Within HSE06@PBE, a sheet of InSbSTe2 is found to have a computed energy band gap of 1.0 eV.
FeSi-type RuSi [#198] (external pressure of 4.5 GPa) was studied in PBEsol0 (remark: doubtful: the step to a band edge, which was taken from another method's bands, may not hold here), where its computed energy band gap equals 1.3 eV. Experimentally, RuSi (P213) at ambient pressure has a band gap of 0.31 eV (activated resistivity).
the tin tungsten oxide SnWO5 [#6] was studied in HSE06@PBE, where its computed energy band gap equals 2.2 eV.
the lithium tantalum niobium oxide Li2TaNbO6 [#146] (applied [11-20]–[0001] shear of +1.5%) was studied in DFT (LDA), where its computed energy band gap equals 3.3 eV.
Within WC, the hafnium zirconium oxide HfZrO4 [#65] (uniaxially strained by -1.6% along [001]) is found to have a computed energy band gap of 3.6 eV.
GaBNP [#187] (under uniaxial strain of +2.4% in the [11-20] direction, other dimensions fixed) was studied in revPBE+D3(BJ), where its computed energy band gap equals 0.0 eV.
Within DFT (PBE), InAlAsSb [Pm] is found to have a computed energy band gap of 0.0 eV.
Within PBE0@PBE, the mercury zinc sulfide HgZnS2 [#156] ((0001) in-plane biaxial strain of -1.6%) is found to have a computed energy band gap of 1.9 eV.
Ga2AlP2As [#156] (with the lattice vectors of In2AlP2As) was studied in HSE03, where its computed energy band gap equals 0.8 eV.
Within rev-vdW-DF2, PtAs2 [P-3m1] (started as C2/m) is found to have a computed energy band gap of 0.0 eV. When PtAs2 (Pa-3) is measured, the band gap is 0.5 eV (ceramic, thermal gap, approximate, resistivity vs temperature).
Within PBE+D3(BJ), In2GaAlS6 [P-6m2] is found to have a computed energy band gap of 0.4 eV.
HfSi3O8 [#10] was studied in RPBE, where its computed energy band gap equals 1.9 eV.